Calculated properties

Formula; Symmetry; Case; Functional; Remark; Highest zone-center phonon [cm-1]; experiment
rhombohedral Hg2Mg2Se3Te; R3m, rhombohedral; (11-20) plane strained biaxially by +1%; MACE-MPA-0 (machine-learned potential); without LO-TO splitting; 282; -
orthorhombic Sc4Sb2AsTe; Cmmm, orthorhombic; -; PET-OMat-S (machine-learned potential); without LO-TO splitting; 244; -
trigonal TiHf2S6; P-3m1, trigonal; -; r2SCAN+D3(BJ); without LO-TO splitting; 356; -
blue gold (In2Au); -; -1.6% uniaxial deformation along [111]; PET-OMAD-S (machine-learned potential); without LO-TO splitting; 122; -
tetragonal HgMgGe2As4; I-4, tetragonal; -; DFT (PBEsol); without LO-TO splitting; 291; -
triclinic Ga4In2NP4As; P1, triclinic; (100) plane strained biaxially by +0.5%; hybrid DFT (HSE06); without LO-TO splitting; 544; -
cubic ZnIrLaY; F-43m, cubic; -; DFT (PBEsol); without LO-TO splitting; 149; -
NaSr2InI2Br4; P1; at 1 GPa; DFT (r2SCAN); without LO-TO splitting; 161; -
rhombohedral Zn2Mg2S3Te; R3m, rhombohedral; (0001) plane strained biaxially by +0.75%; hybrid DFT (HSE06); without LO-TO splitting; 392; -
Li3PO4; I-42m; -; DFT (r2SCAN); without LO-TO splitting; 1010; Li3PO4 (Pnma): highest zone-centre phonon = 1153 cm⁻¹ (powder, infrared absorption)
cubic CaSr3S4; Pm-3m, cubic; -; DFT (PBEsol); without LO-TO splitting; 232; -
monoclinic Sn5PbSe6; C2/m, monoclinic; under +3.6% shear between [001] and [010]; SOGGA11; without LO-TO splitting; 158; -